{"formula": "rock-salt cadmium telluride", "case": "uniaxial strain ∥ [001]: -0.8%", "xc": "r2SCAN", "theoretical bandgap [eV]": 0.00, "lab value": "unstrained CdTe (cubic, F-43m): band gap = 1.45 eV"}
{"formula": "Mo2RuCo", "sg": "P4/mmm", "xc": "r2SCAN", "elastic modulus C13 [GPa]": 218.5, "elastic modulus C33 [GPa]": 431.5, "elastic modulus C44 [GPa]": 161.4, "isotropic Poisson ratio (VRH)": 0.314, "polycrystalline P-wave velocity [km s⁻¹]": 6.473, "aggregate shear-wave velocity VS [km s⁻¹]": 3.370}
{"formula": "Sn3ZrS5Te3", "sg": "#156", "xc": "LAK", "theoretical bandgap [eV]": 0.00}
{"formula": "ZrTaCSn", "sg": "#156", "case": "ordered P3m1 structure with 33% unlike-atom pairs", "xc": "BLYP", "electronic density of states near the Fermi level (within about 0.4 eV) [states/eV per atom]": 0.497}
{"formula": "Pt3V2", "sg": "#71", "case": "under 4.5 GPa pressure", "xc": "r2SCAN", "lattice parameter a [Å]": 2.696, "unit-cell parameter b [Å]": 3.807, "c [Å]": 13.74, "density [g/cc]": 16.19, "mean NN distance [Å]": 2.651, "shortest Pt–neighbor distance in the first coordination shell [Å]": 2.645}
{"formula": "WAs", "sg": "Pnma", "xc": "r2SCAN", "electronic density of states near the Fermi level (within about 0.2 eV) [states/eV per atom]": 0.416, "Hill-averaged shear modulus GH [GPa]": 87.33, "isotropic Young's modulus in the Voigt–Reuss–Hill (VRH) scheme [GPa]": 227.6, "isotropic Poisson ratio (VRH)": 0.303, "polycrystalline P-wave velocity [km s⁻¹]": 4.843, "aggregate shear-wave velocity VS [km s⁻¹]": 2.576}
{"formula": "CuCo3Ti8", "sg": "#21", "xc": "PET-OMat-S (machine-learned potential)", "min. optical phonon freq. at Γ (imag. as negative) [cm⁻¹]": 69.66}
{"formula": "C52H32N6", "sg": "P-1", "case": "at 1.5 GPa", "xc": "r2SCAN", "theoretical smallest valence-to-conduction band gap at the same k-point [eV]": 1.552}
{"formula": "wurtzite BeO", "sg": "P63mc", "case": "-2.4% uniaxial strain along [1-100]", "xc": "PBEsol", "average electron effective mass [mₑ]": 0.60}
{"formula": "MoNi7", "sg": "P-6m2", "xc": "HSE06", "theoretical bandgap [eV]": 0.00}
{"formula": "BiIn2Ni3", "sg": "#191", "case": "ordered P6/mmm structure with 33% unlike-atom pairs", "xc": "MACE-MPA-0 (machine-learned potential)", "incompressibility [GPa]": 81}
{"formula": "AgRuF6", "sg": "#148", "xc": "SCAN", "remark": "doubtful: the run may have ended in a false, metastable or unconverged electronic or spin state", "magnetic moment per atom [μB/atom]": 0.06}
{"formula": "Au9AgIn2", "sg": "I4/mmm", "case": "I4/mmm order with 56% unlike pairs", "xc": "vdW-DF2", "theoretical bandgap [eV]": 0.00}
{"formula": "Pb2InLiO6", "sg": "#162", "xc": "PBEsol", "ΔHf [eV/atom]": -1.19}
{"formula": "Fe6UGe6", "sg": "#191", "xc": "PBEsol", "ΔHf [eV/atom]": -0.21}
{"formula": "USn", "sg": "R-3m", "case": "+1.6% uniaxial strain along [0001]", "xc": "MACE-MPA-0 (machine-learned potential)", "cell volume per atom [Å3/atom]": 24.1}
{"formula": "Ti5MoRu4", "sg": "P4/mmm", "case": "+1.5% shear strain between [001] and [110]", "xc": "PBEsol", "electronic density of states near the Fermi level (within about 0.2 eV) [states/eV per atom]": 0.546, "strain energy [meV per atom]": 0.762, "τ [GPa]": 1.171}
{"formula": "ZnCa4O5", "sg": "#79", "xc": "rigid-ion Morse (force field)", "min. optical phonon freq. at Γ (imag. as negative) [cm⁻¹]": 108.1}
{"formula": "Sr2CaMgCl8", "sg": "Cmmm", "case": "+2% biaxial strain in the (100) plane, other dimensions held", "xc": "r2SCAN", "strain energy [meV per atom]": 4.935, "avg. in-plane stress (+ = tension) [GPa]": 1.510}
{"formula": "Na3VSSe3", "sg": "R3m", "xc": "HSE12s", "elastic modulus C33 [GPa]": 12.31, "elastic modulus C44 [GPa]": 6.61, "isotropic Poisson ratio (VRH)": 0.324, "polycrystalline P-wave velocity [km s⁻¹]": 2.658, "aggregate shear-wave velocity VS [km s⁻¹]": 1.357, "Debye temperature from elastic constants [K]": 129.0}
{"formula": "Al5Ni2Sc", "sg": "#71", "case": "at the lattice parameters of LaNi2Al5", "xc": "PBEsol", "electronic density of states near the Fermi level (within about 0.2 eV) [states/eV per atom]": 0.350}
{"formula": "weberite-type NbLa3O7", "sg": "#62", "case": "biaxially strained by -2.4% in the (100) plane", "xc": "HISS", "remark": "doubtful", "average electron effective mass [mₑ]": 1.74}
{"formula": "laitakarite (Bi4Se3)", "sg": "#166", "case": "biaxially strained by +2% in the (10-10) plane", "xc": "CHGNet 0.3.0+D3(BJ) (machine-learned potential)", "cell volume per atom [Å3/atom]": 29.3, "lab value": "unstrained Bi4Se3 (R-3m): volume = 30.08 Å³/atom (diffraction)"}
{"formula": "Cs6H2ClF3", "sg": "#8", "xc": "SevenNet-0 (machine-learned potential)", "incompressibility [GPa]": 13}